First-principles data

## BeO (P42/mnm), +3% uniaxial strain along [100]
DFT (PBEsol) results
atomic volume: 7 Å³/atom
measured: unstrained BeO (P42/mnm): volume 6.97 Å³/atom (diffraction)

## GaAl3Sb3As (#25), (100)-plane biaxial strain: -0.75%
HSE06 hybrid DFT results
atomic volume: 27 Å³/atom

## CdGa2O4 (P-42m)
B3LYP results
atomic volume: 15 Å³/atom

## TiMoCu2 (#44)
DFT (PBEsol) results
atomic volume: 14 Å³/atom

## TiTe2S (#11)
rVV10 results
atomic volume: 25 Å³/atom

## Al2Se2S (#8)
r2SCAN+D3(BJ) results
atomic volume: 22 Å³/atom

## Cs2KYCl6 (Fm-3m)
TPSS results
atomic volume: 37 Å³/atom

## Ga4AlBN6 (#146)
PET-OMAD-S (machine-learned potential) results
atomic volume: 10 Å³/atom